compound & space group & case & experiment & theory & remark & highest Γ-point phonon frequency [cm-1] \\
\hline
trigonal MgHg₂Te₃ & P3m1 & - & - & PBEsol & without LO-TO splitting & 247 \\
V₂Ta Laves phase & Fd3̄m & +1% uniaxial strain along [001] & - & PBEsol & without LO-TO splitting & 371 \\
hexagonal Ga₂Ca & P6₃/mmc & -1% biaxial strain in the (0001) plane & - & PBEsol & without LO-TO splitting & 240 \\
hexagonal CuNiIr₂ & P6̄m2 & - & - & SevenNet-0 (machine-learned potential) & without LO-TO splitting & 225 \\
Ge3Si & C2/m & +0.8% biaxial strain in the (100) plane & - & GFN1-xTB (tight binding) & without LO-TO splitting & 372 \\
rhombohedral Nb₂TaN₃ & R32 & -3% biaxial strain in the (0001) plane & - & PBE & without LO-TO splitting & 607 \\
tetragonal NbLaO₄ & P4̄m2 & on the lattice of YNbO4 & unstrained NbLaO4 (monoclinic fergusonite, C2/c): highest zone-centre phonon 803.4 cm⁻¹ (powder, 300 K, Raman spectroscopy) & r²SCAN & without LO-TO splitting & 730 \\
Mg2SiO4 & P-3m1 & +3% biaxial strain in the (10-10) plane, other dimensions held & unstrained Mg2SiO4 (Fd-3m): highest zone-centre phonon 834 cm⁻¹ (Raman) & rigid-ion Morse (force field) & without LO-TO splitting & 865 \\
orthorhombic PbCsClI₂ & Pmmm & - & - & PBE & without LO-TO splitting & 89 \\
tetragonal CuI & P4/nmm & +2% uniaxial strain along [110] & unstrained CuI (F-43m): highest zone-centre phonon 126 cm⁻¹ (300 K, inelastic neutron scattering) & PET-OMAD-S+D3(BJ) (machine-learned potential) & without LO-TO splitting & 176 \\
La2Ga2P2SbAs & Pmm2 & - & - & SevenNet-0 (machine-learned potential) & without LO-TO splitting & 291 \\
tetragonal K₂SbNbO₆ & P4/mmm & - & - & PBEsol & without LO-TO splitting & 791 \\
3R-MoSSe & R3m & -3% biaxial strain in the (0001) plane & MoSSe (P3m1): highest zone-centre phonon 442 cm⁻¹ (film, 1 layer, 10 K, Raman) & PBE+D3(BJ) & without LO-TO splitting & 449 \\
orthorhombic In₅P₂As₃ & Imm2 & -1% biaxial strain in the (010) plane & - & PET-MAD-S 1.6 (machine-learned potential) & without LO-TO splitting & 320 \\
trigonal PbSiP₂ & P3m1 & - & - & LDA & without LO-TO splitting & 521 \\
HfZrO4 & Cmmm & +1.6% uniaxial strain along [001], other dimensions held & - & PBEsol & without LO-TO splitting & 768 \\
argutite (GeO₂) & - & at 5 GPa & GeO2 (rutile, P42/mnm) at ambient pressure: highest zone-centre phonon 870 cm⁻¹ (single crystal, B2g, Raman) & r2SCAN+D3(BJ)-ATM & without LO-TO splitting & 886 \\
tetragonal Tl₂SiBrI₅ & I4mm & - & - & PBE & without LO-TO splitting & 312 \\
orthorhombic Li₄Cl₃Br & Cmmm & -2% uniaxial strain along [100] & - & vdW-DF2 & without LO-TO splitting & 410 \\
rock-salt InN & Fm3̄m & +1.6% uniaxial strain along [001], other dimensions held & InN (F-43m): highest zone-centre phonon 457 cm⁻¹ (film, Raman scattering) & GFN1-xTB (tight binding) & without LO-TO splitting & 261 \\
half-Heusler PtHfGe & F4̄3m & - & - & PBEsol & without LO-TO splitting & 182 \\
tetragonal Co₂TiZrAs₂ & P4̄m2 & - & - & PBEsol & without LO-TO splitting & 298 \\
orthorhombic Ba₂AsTaO₆ & Pmm2 & - & - & PBEsol & without LO-TO splitting & 691 \\
hexagonal Al₂Th & P6/mmm & +1.2% uniaxial strain along [0001] & - & r²SCAN & without LO-TO splitting & 401 \\
chalcopyrite ZnSiAs2 & I-42d & - & - & LDA & without LO-TO splitting & 398 \\
cristobalite-type BPO4 & I-4 & - & - & PBEsol & without LO-TO splitting & 1098 \\
orthorhombic Ge₇Si & Amm2 & +4.5% shear strain between [001] and [100] & - & PET-OMAD-S (machine-learned potential) & without LO-TO splitting & 383 \\
monoclinic Ni₃PdSi₄ & Pm & - & - & GFN1-xTB (tight binding) & doubtful: it relaxed to a cell whose proportions differ from the given one's by over 8%; without LO-TO splitting & 320 \\
B2 AuMg & - & - & - & BLYP & without LO-TO splitting & 183 \\
rhombohedral GaInPSb & R3m & on the lattice of InGaAsSb & - & PET-OMat-S (machine-learned potential) & without LO-TO splitting & 293 \\
cubic AlNaCs₂Cl₆ & Fm3̄m & - & - & PBEsol & without LO-TO splitting & 337 \\
ZrS₂ & - & sheet, +1% biaxial strain in its plane & - & PBE & without LO-TO splitting & 326 \\